DFT results

We ran r2SCAN+rVV10 on the W monomer on a monolayer of Pd strained pseudomorphically to Mo(110) (remark: the adatom is metastable, as it's lower once it enters or rearranges the surface; the added element's arrangement is assumed) and found that its energy change on exchange with a surface atom is -2.542 eV.

We ran rev-vdW-DF2 on the reaction Ru(acac)* → Ru(CH3C(O)CHC(CH2)O)* + H* on Ru(10-11) (acac: acetylacetonate) (remark: this method missed its lab check; close to its periodic image, so may depend on the cell's size; the barrier may be too low, as DFT didn't follow the whole path) and found that its activation barrier from the adsorbed reactant is 0.33 eV.

When H₃PO₄-mediated Si–O bond scission in the SiO₂ model cluster Si(OH)₃-OSiH₃ in water (microsolvated by 3 extra waters, 1 mol/L etchant, associative route) is calculated with r2SCAN-D4/SMD//B3LYP-D4 (remark: this method missed its lab check), the Gibbs energy of the reactant complex relative to the separated reactants (25 °C) is 13.8 kJ/mol, the Gibbs energy of the first transition state relative to the separated reactants (Si-O forms, 25 °C) is 42.7 kJ/mol, the Gibbs energy of the first intermediate relative to the separated reactants (adduct, 25 °C) is 36.9 kJ/mol, the Gibbs energy of the second intermediate relative to the separated reactants (adduct, 25 °C) is 65.6 kJ/mol and the Gibbs energy of the product complex relative to the separated reactants (25 °C) is 22.9 kJ/mol.

We ran detailed balance with unit sticking on r2SCAN+rVV10//rev-vdW-DF2 on NHNH/Rh(111) (remark: the same calculation in rev-vdW-DF2 missed its lab check on binding energies; the slab's lower magnetic state isn't used) and found that its log10 of the desorption rate constant in s⁻¹ (200 °C) is -6.4, its log10 of the desorption rate constant in s⁻¹ (300 °C) is -2.3 and its log10 of the desorption rate constant in s⁻¹ (400 °C) is 0.5.

We ran r²SCAN on an O atom (neighbours Ga at 1.85 Å (which has 4 O), In at 2.08 Å (3 O), In at 2.26 Å (6 O); 3.91 Å from the defect) at an O vacancy holding one H (charge -1; as H on metal; the missing O was bonded to 1 In and 3 Zn; nearest metals Zn at 1.7 Å, Zn at 1.9 Å, Zn at 2.6 Å, In at 3.1 Å and Ga at 3.3 Å) in a-InGaZnO₄ (remark: not checked against measurements; a learned potential made the glass; metals trap two of the electrons, and in HSE06 such forms are almost never as stable as charge +1; without the cell's charged background, about 0.2 eV higher per unit of positive charge; with the core hole its sign may differ) and found that its initial-state O 1s binding-energy shift (relative to its element's mean in the defect-free film) is -0.68 eV and its initial-state O 1s binding-energy shift (relative to the same atom without the defect) is -0.79 eV.

When Cl-substituted hydroxylated MgO(111) (13.1 bridging OH/nm² before substitution, 13.1 OH/nm² replaced) (0.92 nm^2 surface supercell) is calculated with r2SCAN+rVV10 (remark: a rebuilt layer, which a real surface needn't reach; from a provisional projection), the mean ICOHP of the intact back bonds to O before the modification (surface Mg bonded to 1 Cl of the added atoms) is -1.39 eV and the mean ICOHP of the intact back bonds to O after the modification (surface Mg bonded to 1 Cl of the added atoms) is -1.44 eV.

When an interface-adjacent O vacancy for o-Hf₀.₅Zr₀.₅O₂(100) on a-Al₂O₃ (0.0 Å into the amorphous Al2O3 from interface 1, at a site bonded to 2 Al + 1 Hf + 1 Zr, Fermi level at the VBM of orthorhombic Hf0.5Zr0.5O2, against O2 molecules) is calculated with r²SCAN (remark: one site in one model; a lower electronic state wasn't relaxed; not checked against measurements), the formation energy (charge -2) is 15.99 eV.

When gaseous GaCl2⁻ (singlet, anion of: gallium dichloride) is calculated with ωB97X-D3(BJ), the Ga-Cl distance (center to ligand) is 2.362 Å and the Cl-Ga-Cl angle is 98 degrees.

We ran r2SCAN on r2SCAN+rVV10 geometries on a Mo atom (in ClMoO2; bonded to 2 O and Cl, and to 2 O of the surface) of the adsorbed product of the step O-H* + MoO2Cl2 → O-MoO2Cl* + HCl on hydroxylated hexagonal La₂O₃(0001) (10.0 OH/nm²) (θ = 0.83 nm⁻²) (remark: one of several forms of this termination; the surface is metastable, as it has a lower form; the product may have lower forms) and found that its Bader charge of Mo (ground state) is 2.60 e.

When the elementary step Al(Me-AMD)Cl* → AlCl* + Me-AMD* over the Al–Ir-terminated (110) surface of IrAl (Me-amd: N,N'-dimethylacetamidinate) is calculated with RPBE//rev-vdW-DF2, the activation barrier from the adsorbed reactant is 0.25 eV.

We ran PBE0-D3(BJ)//ωB97X-D3(BJ) on the gas-phase dissociative electron attachment e⁻ + Mo(NtBu)Cl2 → MoCl2⁻ + NtBu (remark: not checked against measurements) and found that its thermochemical threshold energy at 0 K is 2.40 eV.

When OH adsorbed on amorphous SiO2 with 2.1 OSiMe3 and 2.1 OH per nm² (not dissociated, surface concentration 0.69E14 cm-2) is calculated with r2SCAN+rVV10 (remark: distant slab atoms move, so it may depend on the cell's size; one small patch, and a learned potential made the glass; the surface is metastable, as it has a lower form), the deformation energy of the surface is 3.87 eV, the deformation energy of the adsorbate is 0.00 eV, the interaction energy of the deformed adsorbate and surface is -4.34 eV, the nonlocal dispersion term of the adsorption energy is -0.12 eV, the zero-point energy change on adsorption is 0.17 eV and the highest harmonic wavenumber of the adsorbate is 3842 cm-1.

We ran r2SCAN with half a core hole on an O atom (neighbours Zn at 1.98 Å (which has 5 O), In at 2.02 Å (5 O), In at 2.15 Å (6 O); 3.02 Å from the defect) at an O vacancy (charge 0; the missing O was bonded to 2 In and 1 Ga; nearest metals Ga at 1.6 Å, In at 1.9 Å, In at 2.6 Å, Zn at 2.7 Å and Zn at 2.9 Å) in amorphous phase of In-Ga-Zn-O with 2:1:1 cation stoichiometry (broadened by 1 eV, energy scale aligned to the experimental peak of ZnO) (remark: such values missed their lab check; a learned potential made the glass) and found that its onset of the O K-edge absorption (where the cross-section reaches 0.25 Mb) is 530.36 eV, its centroid of the O K-edge absorption (over 528 to 548 eV) is 538.73 eV, its peak energy of the O K-edge absorption (1st of 3 peaks) is 533.2 eV, its peak energy of the O K-edge absorption (2nd of 3 peaks) is 537.6 eV and its peak energy of the O K-edge absorption (3rd of 3 peaks) is 542.5 eV.

When dissociative attachment of an electron to an isolated GaCl₃(py) molecule to give GaCl₂(py) and an atomic chlorine anion (py: pyridine) is calculated with r2SCAN-D4//ωB97X-D3(BJ) (remark: not checked against measurements), the thermochemical threshold energy at 0 K is 0.85 eV.

We ran RPBE on rescaled rev-vdW-DF2 geometries on In in place of one Si atom 0.5 Å below the Si-terminated tetragonal MoSi2(112) surface (remark: the same calculation in rev-vdW-DF2 missed its lab check on pure metals) and found that its substitution energy (In taken from gaseous InH3 minus 3/2 H2, Si returned to solid Si) is -1.38 eV and its segregation energy (from the like site 4.4 Å deep, negative if this site is favored) is -2.01 eV.

We ran transition-state theory on optB88-vdW//r2SCAN+rVV10 on (cyclopentadienyl)tris(dimethylamido)hafnium adsorbed on a full inhibitor layer of acetic acid (bound by AcOH → C2H3O2* + ½ H2; 6.7 per nm²) on clean copper (111) surface (simulation cell cross-section 1.48 nm²) (remark: not checked against measurements; with estimated vibrations) and found that its log10 of the rate constant of molecular desorption in s⁻¹ (150 °C) is 11.3 and its log10 of the rate constant of molecular desorption in s⁻¹ (250 °C) is 12.8.

We ran binary-encounter-Bethe (BEB) theory on Hartree-Fock orbitals with an ωB97M-V threshold on gaseous LuBr3 (name: lutetium tribromide) (remark: not checked against measurements; Hartree-Fock's electronic state may differ from DFT's) and found that its electron-impact ionization rate coefficient (Maxwellian electrons, kT = 2 eV) is 3.9e-16 m³/s, its electron-impact ionization rate coefficient (Maxwellian electrons, kT = 3 eV) is 3.6e-15 m³/s, its electron-impact ionization rate coefficient (Maxwellian electrons, kT = 5 eV) is 2.4e-14 m³/s and its electron-impact ionization rate coefficient (Maxwellian electrons, kT = 10 eV) is 1.2e-13 m³/s.

When thiophene adsorbed on a free monolayer of MoS2 (not dissociated, surface concentration 0.72E14 cm-2) is calculated with r2SCAN+rVV10, the shortest nonbonded distance from adsorbate S to surface S is 3.50 Å.

When the gas-phase reaction Zr(NHtBu)(NMe2)3 → Zr(NH2)(NMe2)3 + Me2C=CH2 is calculated with PBE0-D3(BJ) (remark: not checked against measurements), the reaction enthalpy at 298 K is 76.6 kJ/mol and the reaction entropy at 298 K and 1 bar is 202 J/(mol K).

We ran CCSD(T)//ωB97X-D3(BJ) on the polar dissociation of an isolated AsH₂Br molecule to AsHBr⁺ and H⁻ by electron impact (remark: not checked against measurements) and found that its thermochemical threshold energy at 0 K is 10.94 eV.

When indium phosphide [F4̄3m] (relaxed (111)[112̄] shear, constant hydrostatic P = 8 GPa, stress and strain measured from the pressurized state) is calculated with RPBE, the true shear stress (at 1.4% shear strain) is 0.31 GPa, the true shear stress (at 3.5% shear strain) is 0.74 GPa, the true shear stress (at 7% shear strain) is 1.36 GPa, the true shear stress (at 10.5% shear strain) is 1.87 GPa, the true shear stress (at 14% shear strain) is 2.26 GPa and the true shear stress (at 17.5% shear strain) is 2.56 GPa.

We ran r2SCAN+rVV10 on single Mg atom on free-standing graphene with a C monovacancy (remark: not checked against measurements) and found that its barrier to pass through the sheet from where it lands is 2.81 eV.

We ran r2SCAN+rVV10 on planar-constrained hexagonal h-Al₀.₆₇Sc₀.₃₃N with 8.33% of the cations replaced by Lu (unstressed, disorder represented by a single Al₂₈Sc₁₆Lu₄N₄₈ quasirandom cell) (remark: not checked against measurements) and found that its lattice constant a is 3.477 Å and its lattice constant c is 4.352 Å.

When the Ti self-interstitial in pentatitanium trisilicide [P6₃/mcm] (non-split, open-site interstitial, lowest E_f of those found) is calculated with PBEsol + dilute-defect thermodynamics with r2SCAN vibrations (remark: not checked against measurements), the log10 of the equilibrium concentration per lattice site at 400 °C (stoichiometric crystal) is -19.0, the log10 of the equilibrium concentration per lattice site at 400 °C (0.2 at.% excess Si) is -23.8 and the log10 of the equilibrium concentration per lattice site at 400 °C (0.2 at.% excess Ti) is -16.0.

When the aqueous cleavage of the Sb-O bond of Sb(OH)2-OSb(OH)2 (a cluster model of the native oxide of a III-V compound of Sb) by OH⁻ (3 further explicit waters, etchant at 1 mol/L, associative path) is calculated with ωB97M-V/C-PCM//B3LYP-D4 (remark: this method missed its lab check), the Gibbs energy barrier at 25 °C (largest rise from the reactants or any minimum reached first) is 29.6 kJ/mol and the log10 of the Eyring rate per bond in s⁻¹ (25 °C, 1 mol/L of etchant) is 7.6.

When WAlB [Cmcm] is calculated with PBEsol, the lattice constant a is 3.1933 Å, the lattice constant b is 13.9079 Å and the lattice constant c is 3.1022 Å. When it is measured, a = 3.202, b = 13.906, c = 3.102 Å (single crystal, 293 K, single-crystal diffraction, on the paper's own axes).

When an In atom (bonded to 5 O; to 6 O without the defect; 3.89 Å from the defect) at interstitial H (charge -1; as a hydroxyl; nearest metals Ga at 2.5 Å, In at 2.7 Å, Ga at 2.8 Å, In at 3.0 Å and Zn at 3.1 Å) in amorphous phase of In-Ga-Zn-O with 1:1:2 cation stoichiometry is calculated with r²SCAN (remark: such values missed their lab check, which had only other elements; a learned potential made the glass; the structure isn't a minimum in HSE06; metals trap two of the electrons, and in HSE06 such forms are almost never as stable as charge +1; includes a lasting rearrangement of the glass), the quadrupole coupling C_Q of ¹¹⁵In is -172 MHz and the field-gradient asymmetry η is 0.46.

We ran HSE06 ΔSCF on an O atom (bonded to 2 Hf at 2.13 to 2.22 Å and 2 Zr at 2.20 to 2.26 Å; 4.9 Å from the defect's centre; 2.4 Å into the orthorhombic Hf0.5Zr0.5O2 from the interface) at an O vacancy (charge 0; 2.1 Å into the amorphous SiO2 from the interface) in a stack of orthorhombic Hf₀.₅Zr₀.₅O₂(100)/amorphous SiO₂ stack (remark: atoms' shifts narrowly missed their lab check; one small model of the interface; the alloy is an ordered stand-in) and found that its core-level O 1s binding-energy shift (relative to the mean line inside the orthorhombic Hf0.5Zr0.5O2 without the defect) is 0.27 eV.

We ran HSE06 on an O vacancy with added NH near the interface of amorphous Al2O3 on amorphous InGa3Zn2O8 (0.3 Å into the amorphous InGa3Zn2O8 from interface 1) (remark: one site in one model; the passivant doesn't stay bonded at the defect; not checked against measurements) and found that its binding energy (positive if bound) relative to a free NH radical (charge +1 before and after) is 3.31 eV.

We ran PBEsol on AlB2-type MgB2 [P6/mmm] (remark: not checked against measurements; the phonons aren't converged) and found that its product ρλ of resistivity and mean free path (constant mean free path, along a) is 8.35 ×10⁻¹⁶ Ω m², its product ρλ of resistivity and mean free path (constant mean free path, along c) is 10.4 ×10⁻¹⁶ Ω m² and its product ρλ of resistivity and mean free path (constant mean free path, averaged over directions) is 8.95 ×10⁻¹⁶ Ω m².

When the aqueous cleavage of the Si-O bond of SiF3-OPO(OH)2 (a cluster model of phosphosilicate glass) by HF (3 further explicit waters, etchant at 1 mol/L, associative path) is calculated with r2SCAN-D4/SMD//B3LYP-D4 (remark: this method missed its lab check; the change with temperature is unreliable), the log10 of the Eyring rate per bond in s⁻¹ (80 °C, 1 mol/L of etchant) is 7.4.

When 2H-MoTe2 (P63/mmc) with Nb on 3.12% of the Mo sites (4.1×10²⁰ cm⁻³) (bulk layered crystal, periodic array of neutral dopants, at the undoped r2SCAN+rVV10 lattice, no spin-orbit coupling) is calculated with r2SCAN on r2SCAN+rVV10 geometries (remark: the same calculation in HSE06 missed its lab check), the optical effective mass (undoped host with as many holes in rigid bands) is 1.33 m_e and the unscreened plasma energy (undoped host with as many holes in rigid bands) is 0.649 eV.